Calculated properties

According to GGA-PBEsol, CrMnWReTa4 [No. 25] (1/1 superlattice) has a heat of formation of -0.2 eV/atom.

At the HSE06+D3(BJ) level, TiHfSeTe3 [No. 6] (remark: doubtful: it includes the strain energy of another functional's geometry) shows a heat of formation of -1.0 eV/atom.

According to vdW-DF-C09, PbZrO3 [Amm2] has an average electron effective mass of 0.35 m₀.

According to GGA-PBEsol, Ga2ZnIr2Co2Fe [No. 99] (1/1 superlattice) has a Hill shear modulus of 100.8 GPa, an aggregate Young's modulus Y (VRH) of 263.2 GPa, a highest zone-center phonon frequency of the computed cell of 278.5 1/cm, a Poisson's ratio (Voigt–Reuss–Hill average) of 0.306, a longitudinal sound speed in the polycrystalline material of 5.311 km s⁻¹ and an isotropic aggregate VS of 2.807 km s⁻¹.

According to r²SCAN, WTaN [No. 129] has a N(E) within ~0.4 eV of EF of 0.255 states/eV per atom.

At the r²SCAN level, orthorhombic Cu2GeSe3 [Imm2] shows a mean atomic volume of 22 Å3/atom. As measured, Cu2GeSe3 (Cc) has a volume of 21.48 Å³/atom (293 K, diffraction).

At the r²SCAN level, Li2Ni3Cu3 [No. 166] (1/1 superlattice) shows a N(E) within ~0.4 eV of EF of 0.740 states/eV per atom.

According to LDA, BaPdRuSiGe [C222] (1 + 1 superlattice) has a N(E) within ~0.4 eV of EF of 0.387 states/eV per atom.